We ran DFT-PBE on trigonal intermetallic Co$_{2}$Pd (P$\bar{3}$m1, no. 164) and found that its net spin moment is 1.27 Bohr magnetons per atom.
When zinc blende gallium nitride is calculated with rSCAN (remark: doubtful; without LO-TO splitting), the ω$_{max}$(Γ) is 591 cm⁻¹. When GaN (F-43m) is measured, the highest zone-centre phonon is 552 cm⁻¹.
When pyrochlore Bi2Sn2O7 (Fd-3m) is calculated with B3LYP, the theoretical minimum direct energy gap is 4.655 eV.
When monoclinic Na$_{3}$BN$_{2}$ (P2$_{1}$/c, no. 14) ((100)-plane biaxial strain: -0.8%) is calculated with PET-OMat-S (machine-learned potential), the strain energy per atom is 0.484 meV atom⁻¹ and the mean in-plane stress σ$_{∥}$ (positive = tensile) is -0.684 GPa.
We ran DFT-PBEsol on monoclinic Ga$_{4}$Al$_{2}$Sb$_{2}$PN$_{3}$ (Pm, no. 6) (uniaxially strained by +2.4% along [001]) and found that its cell length a is 6.931 angstrom, its cell parameter along the b axis is 3.324 angstrom, its cell parameter along the c axis is 9.592 angstrom, its ρ is 4.890 g/cm³, its nearest-neighbor distance averaged over all atoms is 2.091 angstrom and its distance from antimony to the closest atom in its first coordination shell is 2.554 angstrom.
When tetragonal strontium cobalt oxide (Sr$_{2}$Co$_{2}$O$_{5}$) (P4/mmm, no. 123) (ferromagnetic) is calculated with DFT (r2SCAN), the atomic volume is 12.3 Å3/atom. Experimentally, Sr2Co2O5 (Ima2) has a volume of 13.36 Å³/atom (diffraction).
We ran MACE-MPA-0 (machine-learned potential) on rhombohedral ordered InP$_{0.5}$As$_{0.5}$ (R3m, no. 160) (uniaxial [11$\bar{2}$0] strain of +3%, laterally clamped) and found that its strain energy per atom is 7.461 meV atom⁻¹ and its σ$_{uniaxial}$ (tensile > 0) is 2.759 GPa.
We ran rigid-ion Morse (force field) on cubic SrSnO3 (Pm-3m) and found that its Voigt–Reuss–Hill shear modulus is 92.97 GPa, its Young's modulus (Voigt–Reuss–Hill average) is 232.5 GPa, its C$_{11}$ is 288.4 GPa, its C$_{12}$ is 88.65 GPa, its C$_{44}$ is 88.63 GPa and its isotropic Poisson ratio (VRH) is 0.250.
When rhombohedral Sc$_{2}$O$_{3}$ (scandia) (R3m, no. 160) is calculated with WC, the theoretical energy band gap is 2.94 eV. Measurements on Sc2O3 (Ia-3) find an optical gap of 5.65 eV (polycrystal, Tauc analysis of the UV absorption edge).
When hexagonal intermetallic Mn$_{3}$Fe$_{3}$GaBi (P$\bar{6}$m2, no. 187) (uniaxially strained by -2% along [0001]) is calculated with AM05, the net spin moment is 1.48 Bohr magnetons per atom.
We ran DFT (r2SCAN) on orthorhombic intermetallic MnFePtNi$_{5}$ (Immm, no. 71) (uniaxial [001] strain of +2%, laterally clamped) and found that its DOS near E$_{F}$ (about ±0.2 eV) is 0.457 states/eV per atom, its spin polarization near the Fermi level is -35.96 % and its maximum local spin moment is 3.617 Bohr magnetons.
We ran DFT-PBE on Ta3TiP4 (Pm-3m) and found that its heat of formation is -0.62 eV atom⁻¹.
When rhombohedral indium aluminum phosphide (In$_{4}$Al$_{3}$P$_{7}$) (R3m, no. 160) is calculated with GFN1-xTB (tight binding), the atomic volume is 24.2 Å3/atom.
When tetragonal Hf$_{4}$CN (I$\bar{4}$m2, no. 119) ((001)-plane biaxial strain: -1.5%) is calculated with PET-OMat-S (machine-learned potential), the strain energy per atom is 9.528 meV atom⁻¹ and the mean in-plane stress σ$_{∥}$ (positive = tensile) is -6.490 GPa.
We ran DFT-PBEsol on W2Ga2BC (Amm2) and found that its DOS near E$_{F}$ (about ±0.2 eV) is 0.449 states/eV per atom.
We ran rev-vdW-DF2 on trigonal In$_{3}$B$_{3}$N$_{5}$As (P3m1, no. 156) and found that its atomic volume is 11.6 Å3/atom.
When Zr3TiO8 (Amm2) (-1.5% uniaxial strain along [100], other dimensions held) is calculated with optB88-vdW, the theoretical energy band gap is 2.72 eV.
When hexagonal MoSSe (P$\bar{6}$m2, no. 187) (uniaxially strained by -1.6% along [1$\bar{1}$00]) is calculated with CHGNet 0.3.0+D3(BJ) (machine-learned potential), the lowest optical-branch frequency at the BZ center (negative for an imaginary mode) is 20.06 cm⁻¹.
When monoclinic ordered Sn$_{0.75}$Ge$_{0.25}$O (Cm, no. 8) (pressurized to 2 GPa) is calculated with GLLB-SC, the orientationally averaged effective hole mass (harmonic average) is 1.068 mₑ.
We ran PET-OMat-S (machine-learned potential) on rhombohedral vanadium tantalum carbide (VTaC$_{2}$) (R$\bar{3}$m, no. 166) (uniaxially strained by +2.25% along [0001]) and found that its strain energy per atom is 6.215 meV atom⁻¹ and its σ$_{uniaxial}$ (tensile > 0) is 8.639 GPa.
When tetragonal lead aluminum zirconium oxide (PbAl$_{2}$ZrO$_{6}$) (P4/mmm, no. 123) is calculated with DFT-PBEsol, the heat of formation is -2.60 eV atom⁻¹.
We ran PET-MAD-S 1.6 (machine-learned potential) on tetragonal Zr$_{2}$CN (P4/mmm, no. 123) ((100)-plane biaxial strain: +3%) and found that its lowest optical-branch frequency at the BZ center (negative for an imaginary mode) is 178.5 cm⁻¹.
When orthorhombic intermetallic Fe$_{14}$CoNi (Cmmm, no. 65) ((001)-plane biaxial strain: +2%) is calculated with SevenNet-0 (machine-learned potential), the strain energy per atom is 8.445 meV atom⁻¹ and the mean in-plane stress σ$_{∥}$ (positive = tensile) is 5.646 GPa.
We ran DFT (r2SCAN) on orthorhombic barium niobium tin oxide (Ba$_{3}$Nb$_{2}$SnO$_{9}$) (Cmmm, no. 65) (keeping the Ba$_{3}$Ti$_{2}$SnO$_{9}$ lattice) and found that its theoretical energy band gap is 0.00 eV.
When monoclinic intermetallic Ta$_{6}$Mo (C2/m, no. 12) (uniaxial [010] strain of +3%, laterally clamped) is calculated with DFT-PBE, the DOS near E$_{F}$ (about ±0.2 eV) is 1.129 states/eV per atom.
When CoAg2Cu (Pmm2) (at 3 GPa) is calculated with DFT-PBEsol, the DOS near E$_{F}$ (about ±0.2 eV) is 0.933 states/eV per atom, the spin polarization near the Fermi level is -67.09 % and the maximum local spin moment is 1.596 Bohr magnetons.
We ran hybrid DFT (HSE06) on cubic BiScO$_{3}$ (bismuth scandate) (Pm$\bar{3}$m, no. 221) and found that its theoretical energy band gap is 1.72 eV.
We ran DFT-PBEsol on La3Mn3Al2C2 (P-4m2) (at 4 GPa) and found that its cell length a is 4.433 angstrom, its cell parameter along the c axis is 9.164 angstrom, its ρ is 6.080 g/cm³, its nearest-neighbor distance averaged over all atoms is 2.301 angstrom, its distance from manganese to the closest atom in its first coordination shell is 1.797 angstrom and its longest Mn bond length in the first coordination shell is 2.232 angstrom.
We ran DFT (LDA) on monoclinic CoNiGeSi (P2$_{1}$, no. 4) (uniaxial [100] strain of +2.4%, laterally clamped) and found that its DOS near E$_{F}$ (about ±0.2 eV) is 0.500 states/eV per atom.
We ran DFT (LDA) on trigonal Ga$_{3}$P$_{2}$As (P3m1, no. 156) (uniaxially strained by +0.75% along [0001]) and found that its strain energy per atom is 0.562 meV atom⁻¹ and its σ$_{uniaxial}$ (tensile > 0) is 1.184 GPa.
When cubic intermetallic TiW (Pm$\bar{3}$m, no. 221) (uniaxially strained by -2.4% along [111]) is calculated with SevenNet-0 (machine-learned potential), the lowest optical-branch frequency at the BZ center (negative for an imaginary mode) is 161.8 cm⁻¹.
When TaNbC (P3m1) (P3m1 order with 50% unlike pairs) is calculated with MS2 (remark: doubtful: it includes the strain energy of another functional's geometry), the total energy with respect to the P3m1 configuration with 33% unlike-atom pairs is -1.737 meV atom⁻¹.